DFT results

Experimentally, unstrained Cu3As (cubic, I-43d) has a density of 8 g/cm³.
Q: What does DFT-LDA give for alpha-domeykite (Cu3As) (under uniaxial strain of -0.75% in the [001] direction)?
A: The volumetric mass density is 8.465 g/cc, the average nearest-neighbor distance is 2.374 Å, the distance from arsenic to the closest atom in its first coordination shell is 2.373 Å, the longest As bond length in the first coordination shell is 2.539 Å and the mean transverse normal strain is 0.286 %.

When unstrained CuInO2 (R-3m) is measured, the volume is 13.60 Å³/atom (diffraction).
Q: What does GGA-PBEsol give for 2H delafossite CuInO2 (under biaxial strain of -1.2% in the (0001) plane)?
A: The volume per atom is 13.4 Å^3/atom.

Q: What does DFT-LDA give for hexagonal RbZnCO3F (space group P-6m2)?
A: The CBM effective mass is 0.38 m_0.

Q: What does rev-vdW-DF2 give for monoclinic ordered SnS0.25Se0.5Te0.25 (space group Pm)?
A: The harmonic mean of the directional hole effective masses is 0.437 m_0.